Compound  Symmetry  Case  experiment  Theory  Volume [Å³ per atom]
Al2InGa2As5  Cm  -2.4% biaxial strain in the (010) plane  -  GGA-PBEsol  23.0
HfRuIrAl  F-43m  -  -  vdW-DF2  16.5
ZnHg<sub>3</sub>STe<sub>3</sub>  Amm2, no. 38  -  -  HSE  31.3
titanite-type CaSi2O5  C2/c  -  volume 10.00 Å³/atom (diffraction)  rigid-ion Morse (force field)  10.5